When platinum tin germanide (Pt2SnGe) (P-6m2, #187) is calculated with r2SCAN, the bulk modulus B0 is 152 GPa. When the (101) surface of Ni3Ga2Si4 (Immm) (no spin) is calculated with r2SCAN, the surface energy σ is 1.3 J m⁻². When a dilute O solute in Hf2InN (P63/mmc) is calculated with r2SCAN, the solution energy of O on the N site is -4.37 eV, the solution energy of O on the N site at saturation is 1.21 eV and the ΔV per O-for-N substitution is -0.3 Å^3. When gallium chromium molybdenum oxide (GaCrMo2O8) (Cm, #8) is calculated with r2SCAN+U, the site magnetic moment (max.) is 2.36 μ_B, the magnetic polarization J is 0.00 T and the magnetic energy difference ΔE = E_other − EFM (lowest-energy other order) is -17 meV per magnetic atom. We ran HSE06 on Li2CdSiS4 (P-421m, #113) and found that its computed minimum direct band gap is 4.06 eV and its computed Eg^SOC is 3.83 eV. In the lab, Li2CdSiS4 (Pmn21) shows a band gap of 3.76 eV. In the lab, Li2CdSiS4 (orthorhombic, Pmn21) shows a band gap of 3.76 eV. We ran the study of adsorption in HSE06 (starting from r2SCAN's structures) on a (12-1)-oriented surface of calcium lutetium oxide (Ca4Lu2O7) (P-1, #2) and found that its ΔE_F* (HSE06) is 0.72 eV. We ran HSE06 on gadolinium zirconium niobium oxide (GdZr6NbO16) (P1, #1) and found that its computed E_gap is 4.8 eV. We ran r2SCAN+U on a neutral oxygen vacancy in lithium manganese oxide (Li6MnO4) (P42/nmc, #137) (under oxygen-rich conditions) and found that its energy of formation is 6.3 eV.